{"formula": "cubic YMgTl", "sg": "F-43m", "xc": "HSE06 with spin-orbit coupling", "Eg,dir − Eg (HSE06+SOC) [eV]": 0.04, "SOC-induced band gap narrowing (HSE06) [eV]": 0.17}
{"formula": "Li2CO3", "sg": "P3121", "xc": "PBE0", "theoretical min. direct gap [eV]": 8.67, "crystal density [g/cc]": 2.10, "energy above the convex hull of competing phases [meV atom⁻¹]": 21, "observed": "Li2CO3 (C2/c): optical gap = 7.5 eV (roughly, between 7.1 and 7.6 eV by the onset's assumed shape, at 295 K, by reflection electron energy loss spectroscopy), density = 2.11 g/cm³ (273 K)"}
{"formula": "monoclinic NaLi2AlH6", "sg": "C2/c", "xc": "r2SCAN", "ΔEf [eV atom⁻¹]": -0.31}
{"formula": "monoclinic Sm2CrO6", "sg": "C2/c", "xc": "PBE", "ΔEf [eV atom⁻¹]": -2.77}
{"formula": "hexagonal BaZnSn", "sg": "P6_3/mmc", "xc": "r2SCAN+rVV10", "volume per atom [Å³ per atom]": 31.1, "observed": "volume = 31.37 Å³/atom (diffraction)"}
{"formula": "Lu2SbSe3I3", "sg": "Cm", "xc": "rev-vdW-DF2", "volume per atom [Å³ per atom]": 33.8}
{"formula": "monoclinic FeTiS2", "sg": "P2_1/m", "xc": "PBE", "net magnetization [μB/atom]": 0.00}
{"formula": "cubic Fe9Co17Si6", "sg": "Fm-3m", "xc": "r2SCAN", "maximum local magnetic moment [μ_B]": 3.18, "μ0M [T]": 1.75, "spin polarization ratio at the Fermi energy (absolute value) [%]": 60, "energy by which FM order is favored over the best competing order [meV per magnetic atom]": 24}
{"formula": "rhombohedral LiAuF6", "sg": "R-3", "xc": "r2SCAN", "crystal density [g/cc]": 5.44, "energy above the convex hull of competing phases [meV atom⁻¹]": -121, "energy of cohesion [eV atom⁻¹]": 2.92}
{"formula": "orthorhombic Sm2Te2S", "sg": "Ibam", "xc": "PBE", "remark": "4f levels left out", "theoretical VBM–CBM gap [eV]": 0.00}
{"formula": "monoclinic ZnAl2S4", "sg": "Pc", "xc": "r2SCAN", "r2SCAN-calculated ε_inf": 4.76}
{"formula": "monoclinic ZrNI", "sg": "P2_1/m", "xc": "r2SCAN+rVV10", "net magnetization [μB/atom]": 0.00}
{"formula": "hexagonal K4Ra2SnAs4", "sg": "P6_1", "xc": "r2SCAN+rVV10", "volume per atom [Å³ per atom]": 35.7}
{"formula": "tetragonal CoFeS2", "sg": "I-42d", "xc": "r2SCAN", "volume per atom [Å³ per atom]": 18.3}
{"formula": "orthorhombic SrRe4Si2", "sg": "Cmmm", "case": "spin-paired calculation", "xc": "PBE", "incompressibility [GPa]": 132}
{"formula": "rhombohedral NiMo2O7", "sg": "R-3", "xc": "PBE", "theoretical VBM–CBM gap [eV]": 1.63}
{"formula": "4H hexagonal perovskite BaRhO3", "xc": "PBEsol+DMFT at 600 K", "proportion of states on the magnetic ions at the poorer edge of the DMFT band gap, defined as 0 if the gap is absent or set by a broad band [%]": 0.0}
{"formula": "trigonal CsRb2Br3", "sg": "P-3m1", "xc": "r2SCAN", "volume per atom [Å³ per atom]": 43.9}
{"formula": "monoclinic Mn2Hf2Ta3O13", "sg": "C2/m", "xc": "PBE", "μ0M [T]": 0.00}
{"formula": "monoclinic Mn4TiS8", "sg": "C2/m", "xc": "PBEsol", "crystal density [g/cc]": 4.36, "total density of states (TDOS) at EF [per eV per atom]": 0.40}
{"formula": "BiOF", "sg": "Pnma", "xc": "r2SCAN", "ΔEf [eV atom⁻¹]": -1.93}
{"formula": "MgNbF6", "sg": "Fm-3m", "xc": "r2SCAN", "maximum local magnetic moment [μ_B]": 0.48, "μ0M [T]": 0.00, "energy by which FM order is favored over the best competing order [meV per magnetic atom]": -1}
{"formula": "SrGeOsO5", "sg": "C2/c", "xc": "r2SCAN", "maximum local magnetic moment [μ_B]": 0.61, "μ0M [T]": 0.00, "energy by which FM order is favored over the best competing order [meV per magnetic atom]": -96}
{"formula": "rhombohedral Ni2CuAl5", "sg": "R3m", "xc": "r2SCAN", "ΔEf [eV atom⁻¹]": -0.46}